Q: What does TM give for CoB (space group Pnma, orthorhombic) (+1.5% biaxial strain in the (100) plane)?
A: The mean atomic volume is 7.6 Å³ per atom.
Experimentally, unstrained CoB (Pnma) has a volume of 7.86 Å³/atom (diffraction).

Task: estimate the r2SCAN result for Sr2Pt4AgSb3 (space group P-4m2) (-4.5% uniaxial strain along [001]).
Answer: mean atomic volume 22.7 Å³ per atom

Task: estimate the r2SCAN result for perovskite KNiF3 (space group Pm-3m, cubic).
Answer: mean atomic volume 12.7 Å³ per atom

Q: What does PBEsol give for Sc3Pt2Ag (space group P4/mmm, tetragonal)?
A: The mean atomic volume is 18.0 Å³ per atom.

Task: estimate the PBEsol result for Cu3InSn3Bi (space group Pmm2, orthorhombic) (at 4.5 GPa).
Answer: mean atomic volume 20.5 Å³ per atom

Q: What does HSE06+D3(BJ) give for C4H5F2NO2 (space group P21/c, monoclinic)?
A: The mean atomic volume is 9.4 Å³ per atom.
In experiments on it, the volume is 9.49 Å³/atom (293 K, diffraction).

Q: What does PBEsol give for CuInSn2O6 (space group R3) (-1% uniaxial strain along [11-20])?
A: The mean atomic volume is 12.4 Å³ per atom.

Task: estimate the optPBE-vdW result for Ti3Ru2In3 (space group P-62m, hexagonal).
Answer: mean atomic volume 18.0 Å³ per atom

Task: estimate the LDA result for K2GaH5 (space group P4/mmm).
Answer: mean atomic volume 14.0 Å³ per atom

Q: What does PBEsol give for LuNb2Al4 (space group I4/mmm, tetragonal)?
A: The mean atomic volume is 17.9 Å³ per atom.

Task: estimate the PBEsol result for Au2Te2Se (space group C2/m, monoclinic) (remark: doubtful: the cells may differ in a second way, such as a distortion that only some of them made, so their differences needn't come from the stated change).
Answer: mean atomic volume 23.1 Å³ per atom

Task: estimate the MEAM (force field) result for FeCo4Ni2 (space group R3m, rhombohedral) (-1.5% biaxial strain in the (0001) plane).
Answer: mean atomic volume 10.9 Å³ per atom